We ran PBE0+D4 on O-site N (NO) (site 1 of 4) in monoclinic CdZn6O7 (C2/m) (7.14% N substitution) (remark: doubtful: the k-mesh, or the interpolation on it, may be too coarse) and found that its computed largest spacing between adjacent energy levels near the Fermi level is 1.272 eV, its computed E_LUMO − E_HOMO is 1.272 eV, its net spin magnetic moment per cell is 1 μ_B and its largest atomic spin magnetic moment is 0.502 μ_B. We ran DFT (PBE) on a β-Sn-type InSb(100) slab (17.9 Å thick layer) and found that its computed energy gap is 0.00 eV. In the lab, bulk InSb (ZnS type, F-43m) shows a band gap of 0.17 eV (298 K). When Sb-site Si (SiSb) in famatinite-type Cu3SbSe4 (1 of 4 replaced) is calculated with DFT (PBE), the density of electronic states g(E) within roughly 0.4 eV on either side of the Fermi level is 0.411 states/eV per atom. When rhombohedral Sc2O3 (R-3c) is calculated with r2SCAN meta-GGA, the a-axis lattice constant is 5.348 Å, the c-axis lattice parameter is 14.27 Å, the D_calc is 3.887 g/cm^3, the mean nearest-neighbour distance is 2.072 Å and the separation of the closest pair of atoms is 2.072 Å. Experiment gives Sc2O3 (Ia-3) a density of 3.86 g/cm³ (calculated theoretical (pore-free) density). We ran DFT (PBEsol) on Si-site As (AsSi) (next to 1 C) in trigonal CSi3 (P3m1) (1 of 27 replaced) and found that its energy of substitution is 0.83 eV. We ran DFT (PBEsol) on Si-site Sb (SbSi) (next to 2 Ni, 4 Pt and 2 Si) in monoclinic Pt3NiSi4 (Pm) (25% Sb substitution) and found that its a-axis lattice constant is 5.699 Å, its b lattice parameter is 3.623 Å, its c-axis lattice parameter is 5.978 Å, its average distance from the impurity site to the 8 nearest atoms is 2.751 Å and its relative change in mean atomic volume is 9.041 %. When hexagonal WSiC2 (P63mc) is calculated with PET-OMat-S (machine-learned potential), the volume per atom is 11.7 Å³ per atom. We ran DFT (PBEsol) on a hexagonal Ge3Si(10-10) slab (P63mc) (13.7-Å-thick slab passivated with hydrogen) and found that its nucleus-to-nucleus film thickness excluding hydrogen atoms is 12.58 Å and its shortest distance between non-H atoms is 2.398 Å. We ran PBE+D3(BJ) on Se-site Br (BrSe) in trigonal Sn3S4Se2 (P-3m1) (1 of 8 replaced) and found that its a-axis lattice constant is 3.731 Å, its c-axis lattice parameter is 17.75 Å, its average distance from the impurity site to the 3 nearest atoms is 2.882 Å and its relative change in mean atomic volume is 0.290 %. We ran PET-MAD-S 1.6 (machine-learned potential) on monoclinic YSc2Al3N6 (Cm) and found that its volume per atom is 10.9 Å³ per atom. When the (11-20) surface of wurtzite SnC (P63mc) (3.5 Å film, hydrogen-capped) is calculated with DFT-LDA, the computed minimum direct band gap is 3.952 eV. When tetragonal SrZrO3 (I4/mcm) is calculated with rigid-ion Morse (force field), the volume per atom is 14.1 Å³ per atom. In the lab, SrZrO3 (Pnma) shows a volume of 13.79 Å³/atom (diffraction). When a tetragonal SrCaTe2(110) slab (P4/mmm) (9.7 Å thick layer) is calculated with DFT-LDA, the E_vac − E_VBM is 4.76 eV. We ran DFT (PBEsol) on orthorhombic ZnCdSnO4 (Pmc21) (remark: doubtful: the cell and its end members may not have kept one structure) and found that its Cd2SnO4–Zn2SnO4 mixing energy (Pbam endmembers as reference) is 45.84 meV atom⁻¹. We ran DFT (PBEsol) on monoclinic SnSi4 (C2) and found that its mean Sn–neighbor distance (4 nearest neighbors) is 2.578 Å. When a substitutional La atom (LaK) in cubic K (Im-3m) (1 of 32 replaced) is calculated with DFT (PBE), the a-axis lattice constant is 5.235 Å, the average distance from the impurity site to the 8 nearest atoms is 4.420 Å and the relative change in mean atomic volume is -2.450 %.